Mg substituting for Sn in stannite-type Cu2HgSe4Sn (1 out of 4) was studied in hybrid DFT (HSE06), where its calculated largest energy gap near the Fermi level equals 0.424 eV and its calculated HOMO-LUMO gap equals 0.000 eV. As measured, undoped Cu2HgSe4Sn (stannite, I-42m) has a band gap of 0.17 eV (300 K, direct).
the BBaPd4(001) surface [Pnma, no. 62] (17.9 Å thick film) was studied in r2SCAN+SOC, where its near-Fermi-level density of states (DOS, window half-width ≈ 0.2 eV) equals 0.273 states/eV per atom.
Within PET-OMat-S (machine-learned potential), Ag4Si [P-42_1c, no. 114] is found to have a GH of 30.32 GPa, a Young's modulus (Voigt–Reuss–Hill average) of 79.55 GPa, a C11 of 93.61 GPa, a C12 of 52.08 GPa, a C13 of 58.57 GPa and a C33 of 113.2 GPa.
Cs4Se5Te [Cm, no. 8] was studied in PET-OMAD-S+D3(BJ) (machine-learned potential), where its ΔHf equals -0.9 eV atom⁻¹.
Cu3Sr [C2/m, no. 12] was studied in hybrid DFT (HSE06), where its near-Fermi-level density of states (DOS, window half-width ≈ 0.4 eV) equals 0.353 states/eV per atom.
Within hybrid DFT (HSE06), Ag2BaF8Ti [P2/m, no. 10] is found to have a length of lattice vector a of 4.598 angstrom, a lattice parameter b of 7.610 angstrom and a lattice parameter c of 5.720 angstrom.
Within DFT (r2SCAN), a neutral Te monovacancy in AgCuIn2Se2Te2 [C2, no. 5] (calculated in a cell of 32 atoms) is found to have an average displacement of first-nearest-neighbor atoms away from the defect site of -0.381 angstrom and a maximum atomic displacement in the host lattice of 1.197 angstrom.
A neutral vanadium monovacancy in PdV2 [Fd-3m, no. 227] (24-atom cell, Pd-rich growth conditions) was studied in DFT-PBEsol, where its E_form equals 0.6 eV.
Within HSEsol, a neutral O interstitial in V2W3N5 [Cm] (30-atom cell) is found to have a near-Fermi-level density of states (DOS, window half-width ≈ 0.4 eV) of 0.345 states/eV per atom.
Within DFT (r2SCAN), NaSbSe2 [C2/m, no. 12] is found to have a median of the optical transition energies of 3.412 eV.
Within DFT (r2SCAN), the (110) surface of Ni2MoGe3 [Pmc21] (9.8 Å film) is found to have an average nearest-neighbor distance of 2.354 angstrom, a slab thickness between the outermost nuclei of 10.04 angstrom and a min. internuclear distance of 2.299 angstrom.
Within MS1, Zr substituting for Pt in L12 CrPt3 [Pm-3m, no. 221] (1 out of 24) is found to have a near-Fermi-level density of states (DOS, window half-width ≈ 0.4 eV) of 0.850 states/eV per atom, a near-EF spin polarization of 54.03 % and a largest atomic spin magnetic moment of 3.065 μ_B.
InNi5Sn2 [Cmmm, no. 65] was studied in DFT (r2SCAN), where its avg. distance from Sn to its 12 NNs equals 2.737 angstrom.
A 2D sheet of ClSbSe [R-3m, no. 166] (5L) was studied in HSE12+SOC, where its me* equals 0.20 m0.
cubic praseodymium aluminate was studied in SevenNet-l3i5 (machine-learned potential), where its mean atomic volume equals 11 Å³ per atom. In the lab, PrAlO3 (R-3c) shows a volume of 10.78 Å³/atom (diffraction).
Within hybrid DFT (HSE06), Al3IrNi2Y3 [P-62m, no. 189] is found to have a calculated band gap of 0.0 eV.